With SCAN, we obtain for In2AlPAs2 (space group P3m1) (at 6 GPa) a V/N of 24 Å3/atom.
Calculations on GdOCl (space group P4/nmm) (-1.5% uniaxial strain along [001]) with SevenNet-0 (machine-learned potential) yield a V/N of 18 Å3/atom.
With r²SCAN, we obtain for orthorhombic TiTaPt<sub>2</sub>AlCu<sub>3</sub> (space group Pmm2) (-3% biaxial strain in the (001) plane) a V/N of 14 Å3/atom.
Calculations on tetragonal ordered InP<sub>0.2</sub>As<sub>0.8</sub> (space group I4/mmm) with LDA yield a V/N of 22 Å3/atom.
With GGA-PBEsol, we obtain for monoclinic Lu<sub>6</sub>O<sub>3</sub>N<sub>2</sub> (space group C2/m) a V/N of 14 Å3/atom.
Calculations on tetragonal BaLaPt (space group P4/nmm) with GGA-PBEsol yield a V/N of 33 Å3/atom.
Calculations on tetragonal Cr<sub>8</sub>Ir (space group I4/mmm) (-1.5% uniaxial strain along [001]) with GGA-PBEsol yield a V/N of 11 Å3/atom.
Calculations on orthorhombic Pb<sub>4</sub>SnSe<sub>2</sub>Te<sub>3</sub> (space group Imm2) (+4.5% biaxial strain in the (010) plane) with GFN1-xTB (tight binding) yield a V/N of 30 Å3/atom.
With PET-OMat-S (machine-learned potential), we obtain for orthorhombic B<sub>3</sub>AlAs<sub>4</sub> (space group Amm2) a V/N of 16 Å3/atom.
Calculations on LiB (space group P63/mmc) with r²SCAN yield a V/N of 11 Å3/atom.
Experiment gives CoB (Pnma) a volume of 7.86 Å³/atom (diffraction). With SCAN, we obtain for hexagonal cobalt monoboride (space group P-6m2) a V/N of 8 Å3/atom.
With GGA-PBEsol, we obtain for ScTi4Al5 (space group P4/mmm) a V/N of 16 Å3/atom.
Calculations on rhombohedral Sc<sub>3</sub>Ti<sub>5</sub>N<sub>8</sub> (space group R-3m) (-2% uniaxial strain along [1-100]) with MACE-MPA-0 (machine-learned potential) yield a V/N of 10 Å3/atom.
With r²SCAN, we obtain for HfRu3C (space group Pm-3m) a V/N of 13 Å3/atom.
Measurements on unstrained Sr2CuO3 (Immm) find a volume of 14.54 Å³/atom (diffraction). Calculations on orthorhombic distrontium copper trioxide (space group Immm) (-1.5% biaxial strain in the (100) plane) with BEEF-vdW yield a V/N of 15 Å3/atom.
Calculations on orthorhombic Ti<sub>3</sub>TaCo<sub>4</sub>Ge<sub>4</sub> (space group Pmm2) with GGA-PBEsol yield a V/N of 13 Å3/atom.